{"compound": "silver tricyanomethanide", "space_group": "No. 46", "experiment": "a = 8.064, b = 9.777, c = 6.279 Å (single crystal, 100 K, single-crystal X-ray diffraction, on the paper's own axes)", "method": "rVV10", "cell parameter a [Å]": 7.907, "unit-cell parameter b [Å]": 9.651, "unit-cell parameter c [Å]": 6.439}
{"compound": "rock-salt PbSe", "space_group": "Fm-3m", "experiment": "a = 6.147 Å (300 K), density = 8.1 g/cm³ (clausthalite, cubic, single crystal)", "method": "DFT-r2SCAN", "cell parameter a [Å]": 6.179, "mass density [g cm⁻³]": 8.058, "mean NN distance [Å]": 3.089, "average distance from Pb to its 6 nearest neighbors [Å]": 3.089}
{"compound": "ordered In0.4Al0.6Sb", "space_group": "No. 8", "method": "DFT-r2SCAN", "cell parameter a [Å]": 7.738, "unit-cell parameter b [Å]": 22.38, "unit-cell parameter c [Å]": 4.467}
{"compound": "pyrite-type platinum pernitride", "system": "Ru_Pt, site fraction 1/8", "method": "DFT-r2SCAN", "cell parameter a [Å]": 4.834, "average bond length at the dopant site (6 nearest neighbors) [Å]": 2.071, "atomic volume change ΔΩ/Ω0 [%]": 0.387}
{"compound": "Ti3V2CN4", "space_group": "I4mm", "method": "DFT-r2SCAN", "cell parameter a [Å]": 2.951, "unit-cell parameter c [Å]": 21.18}
{"compound": "YNiCu", "space_group": "No. 51", "method": "DFT-PBEsol", "cell parameter a [Å]": 4.006, "unit-cell parameter b [Å]": 3.626, "unit-cell parameter c [Å]": 7.104}
{"compound": "filled skutterudite SrPt4Ge12", "system": "Al_Ge, site fraction 1/24", "method": "DFT-r2SCAN", "cell parameter a [Å]": 8.689, "average bond length at the dopant site (4 nearest neighbors) [Å]": 2.600, "atomic volume change ΔΩ/Ω0 [%]": 0.199}
{"compound": "tungsten sulfoselenide", "space_group": "No. 187", "system": "P_S, site fraction 1/8", "method": "r2SCAN+rVV10", "cell parameter a [Å]": 3.251, "unit-cell parameter c [Å]": 12.63, "average bond length at the dopant site (3 nearest neighbors) [Å]": 2.426, "atomic volume change ΔΩ/Ω0 [%]": -0.633}
{"compound": "ScHfPd6", "space_group": "No. 194", "method": "DFT-r2SCAN", "cell parameter a [Å]": 5.622, "unit-cell parameter c [Å]": 9.208}
{"compound": "Ta2As3P", "space_group": "C2/m", "method": "DFT-r2SCAN", "cell parameter a [Å]": 9.270, "unit-cell parameter b [Å]": 3.398, "unit-cell parameter c [Å]": 13.41}
{"compound": "Ti3AuH3", "space_group": "No. 223", "system": "Mo_Ti, site fraction 1/12", "method": "DFT-r2SCAN", "cell parameter a [Å]": 5.267, "average bond length at the dopant site (4 nearest neighbors) [Å]": 1.827, "atomic volume change ΔΩ/Ω0 [%]": -0.132}
{"compound": "Ti2Al", "space_group": "No. 62", "method": "DFT-r2SCAN", "cell parameter a [Å]": 5.157, "unit-cell parameter b [Å]": 4.549, "unit-cell parameter c [Å]": 8.453, "mass density [g cm⁻³]": 4.111, "mean NN distance [Å]": 2.777, "minimum nearest-neighbour distance [Å]": 2.776}
{"compound": "Ga2AlB2As5", "space_group": "No. 160", "system": "Cd_Ga (site 2 of 2), site fraction 1/6", "method": "DFT-r2SCAN", "cell parameter a [Å]": 3.756, "unit-cell parameter c [Å]": 47.35, "average bond length at the dopant site (4 nearest neighbors) [Å]": 2.534, "atomic volume change ΔΩ/Ω0 [%]": 1.043}
{"compound": "Pa3P4", "space_group": "No. 220", "system": "Se_P, site fraction 1/16", "method": "DFT-r2SCAN", "cell parameter a [Å]": 8.310, "average bond length at the dopant site (9 nearest neighbors) [Å]": 3.004, "atomic volume change ΔΩ/Ω0 [%]": 0.652}
{"compound": "Cu3Au-type VPt3", "system": "As_V, 12.5% As doping", "method": "DFT-r2SCAN", "cell parameter a [Å]": 3.910, "average bond length at the dopant site (12 nearest neighbors) [Å]": 2.806, "atomic volume change ΔΩ/Ω0 [%]": 0.719}
{"compound": "zinc-blende mercuric sulfide", "system": "Pb_Hg, 12.5% Pb doping", "method": "DFT-r2SCAN", "cell parameter a [Å]": 6.008, "average bond length at the dopant site (4 nearest neighbors) [Å]": 2.777, "atomic volume change ΔΩ/Ω0 [%]": 4.096}